DFT results

Formula; Space group; Functional; Atomic volume [Å^3/atom]; measured
CsMnO2; I-42d; r²SCAN+U; 18.9; -
Ti3Cu; P4/mmm; PBE; 15.9; volume 15.53 Å³/atom (diffraction)